Task: estimate the r²SCAN result for EuPtGa (space group Pnma).
Answer: mean atomic volume 20.7 Å^3/atom

Task: estimate the r2SCAN+DMFT at 600 K with a fixed double counting, paramagnetic result for filled skutterudite LaFe4P12.
Answer: PM-state E_gap (DMFT) 0.0 eV, DMFT mass enhancement 1/Z 1.16 and instantaneous local moment (DFT+DMFT) 1.518 Bohr magnetons
When it is measured, the band gap is 0 eV (a metal, no gap).

Q: What does r²SCAN give for tetragonal BaSrCu2O4 (space group P4/mmm, No. 123)?
A: The formation energy from the elements is -1.87 eV atom⁻¹.

Q: What does HSE give for ferroelectric LiNbO3 (space group R3c, No. 161)?
A: The formation energy from the elements is -2.66 eV atom⁻¹.
As measured, it has a formation enthalpy of -1342 kJ/mol (rhombohedral, powder, 298 K, oxide melt solution calorimetry with thermochemical cycle).

Q: What does r²SCAN give for tetragonal Ca2Ce2H9 (space group I4/mmm, No. 139)?
A: The weight fraction released as H2 in the first step is 0.18 %.

Q: What does AMSET (on r2SCAN's bands) give for orthorhombic CdBe2Se3 (space group Fdd2, No. 43)?
A: The electron mobility μ_n in the solar cell is 175.6 cm2/V·s and the μ_h in the photovoltaic cell is 50.9 cm2/V·s.

Q: What does PBEsol+U give for orthorhombic FeTi2O5 (space group Cmcm, No. 63) (remark: without LO-TO splitting)?
A: The highest-frequency Γ mode without LO–TO splitting is 751 1/cm.

Q: What does r2SCAN+rVV10 give for orthorhombic HfTi2N4 (space group Cmcm, No. 63)?
A: The crystallographic density D_x is 7.67 g/cm³, the energy above the convex hull of competing phases is 19 meV/atom, the E_coh is 6.92 eV atom⁻¹ and the DOS at the Fermi level is 0.06 per eV per atom.

Task: estimate the r²SCAN result for the (111) surface of Mo3B2 (space group P4/mbm).
Answer: surface energy σ 3.08 J/m^2

Task: estimate the r2SCAN+U result for the (101) surface of Ti3GeO8 (space group C222).
Answer: surface energy σ 0.83 J/m^2

Q: What does HSE give for monoclinic MgVP4O12 (space group C2/c, No. 15)?
A: The formation energy from the elements is -2.45 eV atom⁻¹.

Task: estimate the r2SCAN+rVV10 result for RbNa2YI6 (space group R3).
Answer: formation energy from the elements -1.55 eV atom⁻¹

Q: What does GW (G₀W₀@HSE06) give for monoclinic Tl2ZrSe3 (space group P21/m, No. 11)?
A: The computed band gap is 1.38 eV.

Task: estimate the r²SCAN result for orthorhombic W3Mn3B4 (space group Amm2, No. 38).
Answer: magnetization M 0.00 μB/atom

Task: estimate the r²SCAN result for hexagonal TiCrAs (20-21) (space group P-62m, No. 189).
Answer: surface energy σ 1.45 J/m^2

Task: estimate the r²SCAN result for orthorhombic Co3C (space group Pnma, No. 62).
Answer: bulk modulus K 250 GPa
When Co3C (Pnma) is measured, the bulk modulus is 237 GPa (synchrotron XRD in a diamond anvil cell).